First-principles data

Measurements on C2H8N4O3 (P21/c) at ambient pressure find a volume of 8.65 Å³/atom (293 K, diffraction).
Q: What does HSE06+D3(BJ) give for C2H8N4O3 [#14] (external pressure of 0.5 GPa)?
A: The volume is 8.2 Å³ per atom.

Q: What does GFN1-xTB (tight binding) give for GeSi5 [#156] (under uniaxial strain of -1.2% in the [11-20] direction)?
A: The volume is 22.2 Å³ per atom.

Task: estimate the PBEsol result for Ge2Te [#12].
Answer: volume 26.5 Å³ per atom

Task: estimate the r2SCAN result for Lu3HfN4 [#65].
Answer: volume 12.8 Å³ per atom